PBEsol gives HfZr [P6̄m2, hexagonal] (under biaxial strain of -1% in the (0001) plane) (remark: without LO-TO splitting) a highest Γ-point phonon frequency of 137 cm^-1.
MACE-MPA-0 (machine-learned potential) gives CoNiAl2 [P4/mmm] (remark: without LO-TO splitting) a highest Γ-point phonon frequency of 368 cm^-1.
PBE predicts that NaMgSb [P4/nmm, tetragonal] (-3.6% biaxial (001) strain at constant perpendicular cell length) (remark: without LO-TO splitting) has a highest Γ-point phonon frequency of 293 cm^-1.
PBE gives arsenopyrite (iron sulfarsenide) (remark: doubtful; without LO-TO splitting) a highest Γ-point phonon frequency of 443 cm^-1.
PW91 predicts that magnesium germanium nitride (MgGeN₂) [R3m, rhombohedral] (remark: without LO-TO splitting) has a highest Γ-point phonon frequency of 773 cm^-1.
PBEsol predicts that Sn₃SSe₂ [P3̄m1, trigonal] (under an applied pressure of 1.5 GPa) (remark: without LO-TO splitting) has a highest Γ-point phonon frequency of 206 cm^-1.
PBE predicts that Ga4As3P [P-43m] (on the lattice of In4As3P) (remark: doubtful; without LO-TO splitting) has a highest Γ-point phonon frequency of 219 cm^-1.
MACE-MPA-0 (machine-learned potential) gives CuInAsCl [R3m, rhombohedral] (remark: without LO-TO splitting) a highest Γ-point phonon frequency of 223 cm^-1.
r2SCAN predicts that IrCo₃ [Pm3̄m, cubic] (remark: doubtful; without LO-TO splitting) has a highest Γ-point phonon frequency of 236 cm^-1.
PBE+D3(BJ) gives Ga₂TeSe [P3̄m1, trigonal] (uniaxial [11̄00] strain of +1.5%, laterally clamped) (remark: without LO-TO splitting) a highest Γ-point phonon frequency of 290 cm^-1.
PBEsol gives B₂AsSb [P3m1, trigonal] (under biaxial strain of -1.6% in the (0001) plane) (remark: without LO-TO splitting) a highest Γ-point phonon frequency of 687 cm^-1.
PBEsol predicts that K₅Cl₄I [R3̄m, rhombohedral] (under an applied pressure of 4 GPa) (remark: without LO-TO splitting) has a highest Γ-point phonon frequency of 228 cm^-1.
GFN1-xTB (tight binding) gives Sn₂Si₃Ge₅ [I4̄m2, tetragonal] (remark: without LO-TO splitting) a highest Γ-point phonon frequency of 338 cm^-1.
PBEsol gives anatase-type zirconium oxide (under biaxial strain of -2% in the (110) plane) (remark: without LO-TO splitting) a highest Γ-point phonon frequency of 627 cm^-1. When unstrained ZrO2 (monoclinic, P21/c) is measured, the highest zone-centre phonon is 757 cm⁻¹ (highest Raman-active mode, Raman spectroscopy).
SevenNet-l3i5 (machine-learned potential) gives ThFeSe3 [Cmcm] (remark: without LO-TO splitting) a highest Γ-point phonon frequency of 217 cm^-1.
PBEsol predicts that MgGeNP [P3m1, trigonal] (uniaxial strain ∥ [112̄0]: +1%) (remark: without LO-TO splitting) has a highest Γ-point phonon frequency of 702 cm^-1.
r2SCAN gives Zn₂STe [R3m, rhombohedral] (uniaxial [0001] strain of +2.25%, laterally clamped) (remark: without LO-TO splitting) a highest Γ-point phonon frequency of 282 cm^-1.
LDA predicts that a free-standing 2D crystal of BiSbSe₃ (remark: without LO-TO splitting) has a highest Γ-point phonon frequency of 208 cm^-1.
PBE predicts that ScBN2 [P4/mmm] (remark: without LO-TO splitting) has a highest Γ-point phonon frequency of 693 cm^-1.
PBEsol gives strontium hafnium oxide (SrHfO₃) [R3m, rhombohedral] (remark: doubtful; without LO-TO splitting) a highest Γ-point phonon frequency of 597 cm^-1.
PET-OMat-S (machine-learned potential) predicts that AgIn [P4/mmm] (-1% biaxial strain in the (100) plane) (remark: without LO-TO splitting) has a highest Γ-point phonon frequency of 117 cm^-1.
MACE-MPA-0 (machine-learned potential) predicts that Hg₅Se₄Te [I4̄m2, tetragonal] (uniaxial strain ∥ [001]: +1%) (remark: without LO-TO splitting) has a highest Γ-point phonon frequency of 154 cm^-1.
MACE-MPA-0 (machine-learned potential) predicts that BaNbO2S [P4/mmm] (remark: without LO-TO splitting) has a highest Γ-point phonon frequency of 349 cm^-1.
PET-OMAD-S (machine-learned potential) gives ScAlBi₂ [R3̄m, rhombohedral] (remark: without LO-TO splitting) a highest Γ-point phonon frequency of 182 cm^-1.
r2SCAN predicts that YAu₂Tl [Fm3̄m, cubic] (under an applied pressure of 1 GPa) (remark: without LO-TO splitting) has a highest Γ-point phonon frequency of 127 cm^-1.
PBEsol predicts that marcasite-type ruthenium diphosphide [Pnnm, orthorhombic] (+3% biaxial (100) strain at constant perpendicular cell length) (remark: without LO-TO splitting) has a highest Γ-point phonon frequency of 470 cm^-1.
PET-MAD-S 1.6 (machine-learned potential) gives LaTiAl₄ [P6/mmm, hexagonal] (uniaxial [112̄0] strain of +4.5%, laterally clamped) (remark: without LO-TO splitting) a highest Γ-point phonon frequency of 342 cm^-1.
GFN1-xTB (tight binding) predicts that WMoSe4 [P-6m2] (+2.25% biaxial strain in the (0001) plane, other dimensions held) (remark: without LO-TO splitting) has a highest Γ-point phonon frequency of 294 cm^-1.
LDA predicts that 2H-molybdenum(IV) telluride (under an applied pressure of 0.5 GPa) (remark: without LO-TO splitting) has a highest Γ-point phonon frequency of 293 cm^-1. When MoTe2 (P63/mmc) at ambient pressure is measured, the highest zone-centre phonon is 290 cm⁻¹ (micro-Raman).
PBEsol gives Y2PF3 [Cmmm] (at 6 GPa) (remark: without LO-TO splitting) a highest Γ-point phonon frequency of 574 cm^-1.
LDA gives boron monophosphide (BP) [P6̄m2, hexagonal] (under biaxial strain of -1% in the (0001) plane) (remark: without LO-TO splitting) a highest Γ-point phonon frequency of 1030 cm^-1. In the lab, unstrained BP (zinc blende, F-43m) shows a highest zone-centre phonon of 794 cm⁻¹ (300 K, Raman scattering).
PET-MAD-S 1.6 (machine-learned potential) gives TiMoCSi [R3m, rhombohedral] (remark: without LO-TO splitting) a highest Γ-point phonon frequency of 629 cm^-1.